Calculated properties

* anatase-type zirconium dioxide: HSE06@PBE calculated smallest direct gap 6.062 eV [expt.: ZrO2 (monoclinic, P21/c): smallest direct gap = 5.3 eV (electron energy loss spectroscopy)]
* 1T-tin(IV) selenide [#164], two-dimensional crystal, layer count 2: HSE06@PBE calculated smallest direct gap 1.548 eV [expt.: bulk SnSe2 (CdI2 type, P-3m1): smallest direct gap = 1.62 eV (single crystal, 300 K, forbidden direct transitions, optical absorption edge)]
* MgO [Fm-3m]: HSE06@PBE calculated smallest direct gap 6.465 eV [expt.: band gap = 7.5 eV (rocksalt, approximate value)]
* monoclinic HfSnO4(001) surface [#14], 5.3-Å-thick slab: r2SCAN calculated smallest direct gap 3.105 eV
* InGaN2, thin film exposing the (11-20) face, thickness: approx. 8 Å, indexing: ordered cell, substitution: As for outermost In: PBE calculated smallest direct gap 1.198 eV
* orthorhombic NaGeNO(100) surface [#29], 8.4-Å-thick slab: PBEsol calculated smallest direct gap 2.249 eV
* Bi2Sb2SeTe5 [Pm], sheet, 2 layers: HSE06@PBE calculated smallest direct gap 0.758 eV
* CdZnO2 [Cm], (010) surface, 5.1 Å film: HSE06 calculated smallest direct gap 2.412 eV
* In3GaP2As2 [Cm], (010) surface, 8.3 Å film: HSE06@PBE calculated smallest direct gap 1.782 eV
* tetragonal silver indium diselenide(110) surface, 6.6-Å-thick slab: LAK calculated smallest direct gap 1.771 eV [expt.: bulk AgInSe2 (I-42d): band gap = 1.18 eV]
* zinc-blende ZnSe [F-43m], (110) surface, 8.0 Å film: PBEsol+D3(BJ) calculated smallest direct gap 2.128 eV [expt.: bulk ZnSe (zincblende, F-43m): band gap = 2.67 eV]
* monoclinic WMoSe4 [#12]: HSE06@PBE calculated smallest direct gap 1.660 eV [expt.: WMoSe4 (alloy, P63/mmc): smallest direct gap = 1.6 eV (80 K, reflectance)]
* scandium mononitride, thin film exposing the (001) face, about 11 Å thick, with indium in place of the outermost scandium: HSE06 calculated smallest direct gap 1.370 eV
* tetragonal Ag2InGaSe4(100) surface [#82], 9.0-Å-thick slab: HSE06@PBE calculated smallest direct gap 1.629 eV [expt.: bulk AgGa0.5In0.5Se2 (alloy, I-42d): band gap = 1.4 eV (optical transmission edge)]
* β-gallium(II) sulfide [#194], two-dimensional crystal, layer count 3: GLLB-SC calculated smallest direct gap 3.230 eV [expt.: bulk GaS (hexagonal layered, P63/mmc): smallest direct gap = 3.1 eV]
* orthorhombic B3NP2(100) surface [#44], 9.0-Å-thick slab: PBEsol calculated smallest direct gap 1.387 eV
* NaCl-type barium telluride(110) surface, 7.5-Å-thick slab: HSE06@PBE calculated smallest direct gap 1.643 eV
* In2GaN3 [Cmc21]: PBEsol calculated smallest direct gap 0.190 eV
* In2O3 [C2/m]: HSE06@PBE calculated smallest direct gap 2.479 eV [expt.: In2O3 (Ia-3): band gap = 2.7 eV]
* trigonal InGaS2 [#156], two-dimensional crystal, layer count 4: HSE06 calculated smallest direct gap 1.867 eV
* monoclinic yttrium niobate(110) surface, 9.6-Å-thick slab: optB88-vdW calculated smallest direct gap 3.562 eV [expt.: bulk YNbO4 (monoclinic fergusonite, C2/c): band gap = 4.56 eV (powder, 300 K, diffuse reflectance)]
* monoclinic SnGe2O6 [#15]: PBEsol calculated smallest direct gap 2.265 eV
* monoclinic CdHgBr4 [#12], two-dimensional crystal, layer count 1: PBE+D3(BJ) calculated smallest direct gap 2.178 eV
* rhombohedral magnesium silicon nitride(11-20) surface [#166], 5.7-Å-thick slab: PBE calculated smallest direct gap 2.281 eV [expt.: MgSiN2 (Pna21): smallest direct gap = 6.35 eV (film, optical transmittance)]